First-principles data

## BiGaSb₂S₆ (space group R3m), on the lattice of BiInSb2S6
SevenNet-l3i5+D3(BJ) (machine-learned potential) results
remark: without LO-TO splitting
highest phonon wavenumber at q = 0 (without LO–TO splitting): 286 cm-1

## SrCa₂Ga₄ (space group Immm), +3.6% biaxial strain in the (001) plane, other dimensions held
PET-OMAD-S (machine-learned potential) results
remark: without LO-TO splitting
highest phonon wavenumber at q = 0 (without LO–TO splitting): 186 cm-1

## Cd₂HgZnTe₄ (space group Cm)
PET-OMat-S (machine-learned potential) results
remark: without LO-TO splitting
highest phonon wavenumber at q = 0 (without LO–TO splitting): 160 cm-1

## In₄AlN₂Sb₃ (space group R3m), on the lattice of In4AlN2As3
r2SCAN results
remark: without LO-TO splitting
highest phonon wavenumber at q = 0 (without LO–TO splitting): 769 cm-1

## AlSnTe₃ (space group P3̄1m), +2% biaxial strain in the (0001) plane
r2SCAN+rVV10 results
remark: without LO-TO splitting
highest phonon wavenumber at q = 0 (without LO–TO splitting): 262 cm-1

## YPd2Ge2 (space group I4/mmm)
HSE06 results
remark: without LO-TO splitting
highest phonon wavenumber at q = 0 (without LO–TO splitting): 264 cm-1

## NbGeAs (space group I4mm)
r2SCAN results
remark: without LO-TO splitting
highest phonon wavenumber at q = 0 (without LO–TO splitting): 224 cm-1

## BaSeS (space group Cmcm)
PET-OMAD-S+D3(BJ) (machine-learned potential) results
remark: without LO-TO splitting
highest phonon wavenumber at q = 0 (without LO–TO splitting): 357 cm-1

## Ti3MoSi2 (space group Fmm2), +2% uniaxial strain along [010], other dimensions held
MACE-MPA-0 (machine-learned potential) results
remark: without LO-TO splitting
highest phonon wavenumber at q = 0 (without LO–TO splitting): 325 cm-1

## Al₅P₂As₂Bi (space group R3m), -1% biaxial strain in the (0001) plane
r2SCAN results
remark: without LO-TO splitting
highest phonon wavenumber at q = 0 (without LO–TO splitting): 443 cm-1

## BaCuSn2 (space group R-3m)
r2SCAN results
remark: without LO-TO splitting
highest phonon wavenumber at q = 0 (without LO–TO splitting): 163 cm-1

## TaNb2Au6 (space group R-3m)
PBEsol results
remark: without LO-TO splitting
highest phonon wavenumber at q = 0 (without LO–TO splitting): 190 cm-1

## Ag3Ga (space group P-6m2)
PET-OMAD-S (machine-learned potential) results
remark: without LO-TO splitting
highest phonon wavenumber at q = 0 (without LO–TO splitting): 183 cm-1

## RbC (space group P6̄2m)
r2SCAN+D4 results
remark: without LO-TO splitting
highest phonon wavenumber at q = 0 (without LO–TO splitting): 1887 cm-1

## Tl₃In₂Cl₂Br₃ (space group Cm), -2.4% biaxial strain in the (001) plane
r2SCAN results
remark: without LO-TO splitting
highest phonon wavenumber at q = 0 (without LO–TO splitting): 129 cm-1

## Sc₂PdAg (space group P4/mmm)
PET-OMAD-S (machine-learned potential) results
remark: without LO-TO splitting
highest phonon wavenumber at q = 0 (without LO–TO splitting): 242 cm-1

## Mg₂CdHgSe₄ (space group Pm)
PBEsol results
remark: without LO-TO splitting
highest phonon wavenumber at q = 0 (without LO–TO splitting): 294 cm-1

## V₆MoW₃ (space group Amm2), on the lattice of Nb6MoW3
PBEsol results
remark: without LO-TO splitting
highest phonon wavenumber at q = 0 (without LO–TO splitting): 227 cm-1

## Ca₂ZnCd₃Ga₂Al₂ (space group C2)
r2SCAN results
remark: without LO-TO splitting
highest phonon wavenumber at q = 0 (without LO–TO splitting): 264 cm-1

## Mn₂Co₃Ga (space group Cmmm)
r2SCAN results
remark: without LO-TO splitting
highest phonon wavenumber at q = 0 (without LO–TO splitting): 301 cm-1

## LaAu₄ (space group I4/mmm)
HSE06 results
remark: without LO-TO splitting
highest phonon wavenumber at q = 0 (without LO–TO splitting): 164 cm-1

## Ca₂V₂O₇ (space group C2/m)
PBEsol results
remark: without LO-TO splitting
highest phonon wavenumber at q = 0 (without LO–TO splitting): 921 cm-1

## In₃AlNAs₃ (space group Cm), on the lattice of In3AlNP3
PET-OMat-S (machine-learned potential) results
remark: without LO-TO splitting
highest phonon wavenumber at q = 0 (without LO–TO splitting): 494 cm-1

## rock-salt GaTe (space group Fm3̄m), -2% uniaxial strain along [111]
r2SCAN results
remark: without LO-TO splitting
highest phonon wavenumber at q = 0 (without LO–TO splitting): 81 cm-1
measured: unstrained GaTe (monoclinic, C2/m): highest zone-centre phonon = 283.8 cm⁻¹ (angle-resolved polarized Raman)

## MgO (space group R3m)
PET-OMAD-S (machine-learned potential) results
remark: without LO-TO splitting
highest phonon wavenumber at q = 0 (without LO–TO splitting): 599 cm-1
measured: MgO (rocksalt, Fm-3m): highest zone-centre phonon = 396.5 cm⁻¹ (single crystal, 295 K, infrared reflectance)

## Ta₄Mo (space group R3̄m), +1.5% uniaxial strain along [11-20]
PBEsol results
remark: without LO-TO splitting
highest phonon wavenumber at q = 0 (without LO–TO splitting): 207 cm-1

## In₄GeSb₂Se (space group I4̄2m)
r2SCAN results
remark: without LO-TO splitting
highest phonon wavenumber at q = 0 (without LO–TO splitting): 221 cm-1

## MgCd3Se3Te (space group P3m1), on the lattice of MgZn3Se3Te
MACE-MPA-0 (machine-learned potential) results
remark: without LO-TO splitting
highest phonon wavenumber at q = 0 (without LO–TO splitting): 319 cm-1

## Hf₃SSe₂Te₃ (space group P3m1)
rVV10 results
remark: without LO-TO splitting
highest phonon wavenumber at q = 0 (without LO–TO splitting): 267 cm-1

## wurtzite BeS
r2SCAN results
remark: without LO-TO splitting
highest phonon wavenumber at q = 0 (without LO–TO splitting): 610 cm-1

## Sc2RuP (space group Amm2)
PET-OMAD-S (machine-learned potential) results
remark: doubtful: it relaxed to a cell whose proportions differ from the given one's by over 8%; without LO-TO splitting
highest phonon wavenumber at q = 0 (without LO–TO splitting): 309 cm-1

## Mg2HgZnSe4 (space group I-42m)
PET-MAD-S 1.6+D3(BJ) (machine-learned potential) results
remark: without LO-TO splitting
highest phonon wavenumber at q = 0 (without LO–TO splitting): 294 cm-1